DFT results

| compound | space group | functional | calculated band gap [eV] | experiment |
|---|---|---|---|---|
| TiAlLiO4 | Pmc2_1 | r2SCAN+rVV10 | 3.0 | - |
| HfRaBr6 | R-3 | r2SCAN+rVV10 | 3.2 | - |
| magnesium scandium selenide spinel | - | HSE06 | 2.0 | band gap 2.3 eV (powder, optical absorption) |
| AlLiSiO4 | Pc | HSE06 | 6.9 | - |
| LiTlMoO4 | P63 | r2SCAN | 4.1 | - |
| Mo4Be3S11 | P-6 | HSE06 | 2.4 | - |
| sodium tetrahydroxyborate | Cc | r2SCAN+rVV10 | 5.5 | - |
| beta-lithium orthovanadate | - | an optimally tuned hybrid | 7.0 | optical gap 3.87 eV (single crystal, UV-visible transmission edge) |
| Cs2TiF6 | P-3m1 | HSEsol | 7.4 | - |
| RhSr2As | Cmcm | HSE06 | 0.0 | - |
| Y2Te2Se | R-3m | HSE06 | 1.4 | - |
| ZrLi2Se2S | Immm | HSE06 | 1.3 | - |
| LuBr2Cl | C2/m | HSE06+D3 | 5.1 | - |
| BaLu2ZnO5 | Immm | r2SCANh | 3.6 | - |
| Bi2CoFeO6 | P4mm | HSE06 | 2.8 | - |
| BaNaH3 | Pm-3m | GW (G₀W₀@r2SCAN) | 4.2 | - |
| AgNaCl2 | R-3m | HSE06 | 4.1 | - |
| K2Se | P42/mnm | HSE06 | 2.3 | - |
| NiFeO2F | Pnma | r2SCAN+rVV10 | 0.7 | - |
| MoSnSiO7 | P1 | r2SCANh | 3.9 | - |
| AcSbTe | Pnma | HSE06 | 0.0 | - |
| Cs2FeH5 | C2/m | HSE06 | 2.5 | - |
| double perovskite tricalcium tungstate | - | r2SCAN | 3.6 | band gap 3.6 eV (powder, diffuse reflectance) |
| Pd2NiS6 | P2_1/c | HSE06 | 1.5 | - |